DFT results

Experimentally, unstrained AgAl (R-3m) has a volume of 17.18 Å³/atom (diffraction). With GGA-PBE, we obtain for AgAl (C2/m) (-0.5% equibiaxial strain in (100)) a volume of 16.9 Å^3/atom.
With GGA-PBE, we obtain for MnW₃ (Pm-3n) (remark: doubtful) a formation energy per atom of 0.08 eV atom⁻¹.
With PET-MAD-S 1.6 (machine-learned potential), we obtain for a freestanding sheet of WMoTe₄ (biaxial strain ε∥ = -0.75%) (remark: without LO-TO splitting) an ω_max(Γ) of 273 cm^-1.
Calculations on rhombohedral antimony ([11-20] axis strained uniaxially by +0.5%) with GGA-PBE yield a strain averaged over the two transverse directions of -0.170 %.
Calculations on Sc2InN3 (C2/m) with GGA-PBE yield a formation energy per atom of -1.13 eV atom⁻¹.
With GGA-PBE, we obtain for WZrN₂ (P-6m2) a DOS within ~0.2 eV of EF of 0.146 states/eV per atom.
With GGA-PBE, we obtain for CsCl-type ruthenium monosilicide (at a pressure of 4.5 GPa) a DOS within ~0.2 eV of EF of 0.121 states/eV per atom, a Hill shear modulus of 116.6 GPa, an aggregate Young's modulus Y (VRH) of 306.8 GPa, an enthalpy with the P213 phase taken as zero of -11.66 meV per atom, a Poisson's ratio (Voigt–Reuss–Hill average) of 0.316 and a polycrystalline P-wave velocity of 7.087 km s⁻¹.
Calculations on SiSn (P-3m1) with GGA-PBE yield a volume of 27.9 Å^3/atom.
Calculations on Al₂PAs (P-4m2) with GFN1-xTB (tight binding) yield a volume of 21.4 Å^3/atom.
With LDA, we obtain for Ba2ZrTiO6 (P4/mmm) (+3% biaxial strain in the (100) plane, other dimensions held) (remark: doubtful) a hole effective mass (harmonic mean over directions) of 1.270 m_e.
Calculations on cubic cesium lead bromide (Pm-3m) (+0.75% equibiaxial strain in (001)) with GGA-PBEsol yield a conduction-band effective mass of 0.18 m_e.
With AM05, we obtain for In₄As₃P (P-43m) (+2.25% [001] uniaxial strain, lateral dimensions fixed) an energy difference ΔE with respect to the unstrained lattice of 3.559 meV per atom and a σ (uniaxial, tension positive) of 1.783 GPa.
With PET-OMat-S (machine-learned potential), we obtain for SnCdPAs (R3m) ([0001] axis strained uniaxially by -1.6%) an energy difference ΔE with respect to the unstrained lattice of 1.326 meV per atom and a σ (uniaxial, tension positive) of -0.946 GPa.
With GGA-PBEsol, we obtain for Nb₂ZrHf₂N₅ (Immm) (+2.25% equibiaxial strain in (001)) a volume of 11.4 Å^3/atom.
Calculations on AlGaN₂ (R3m) with PET-MAD-S 1.6 (machine-learned potential) yield a C44 of 104.1 GPa.
With PBE+D3, we obtain for a sheet of CdZnBr4 an electron affinity χ of 3.87 eV.
Calculations on NbTiN₂ (Pmm2) with GGA-PBEsol yield a compression modulus of 301 GPa.
With CHGNet 0.3.0 (machine-learned potential), we obtain for alpha-cesium chloride (Pm-3m) (-1.5% equibiaxial strain in (001)) an energy difference ΔE with respect to the unstrained lattice of 1.624 meV per atom and a mean in-plane stress σ∥ (positive = tensile) of -0.459 GPa.
With r2SCAN+rVV10, we obtain for cubic potassium hexabromostannate (Fm-3m) a conduction-band effective mass of 0.37 m_e.
Calculations on BiInPd₄Y₄ (P4/m) with GGA-PBE yield a formation energy per atom of -0.88 eV atom⁻¹.
Calculations on TiCuRbN₂ (P-4m2) ([100] axis strained uniaxially by +1.5%) with TPSS yield a calculated minimum direct band gap of 1.157 eV.
Experimentally, unstrained TaScBa2O6 (Fm-3m) has a band gap of 4.66 eV (powder, diffuse reflectance). Calculations on TaScBa₂O₆ (Amm2) ([010] axis strained uniaxially by -0.5%) with r²SCAN yield a calculated bandgap of 1.86 eV.
Calculations on Ru₂BiNaO₆ (P4/mmm) with GGA-PBE yield a volume of 12.1 Å^3/atom.
Calculations on ZnMgO₂ (Pmm2) (Pmm2-ordered) with revPBE+D3(BJ) (remark: doubtful: it includes the strain energy of another functional's geometry) yield a formation energy per atom of -1.98 eV atom⁻¹.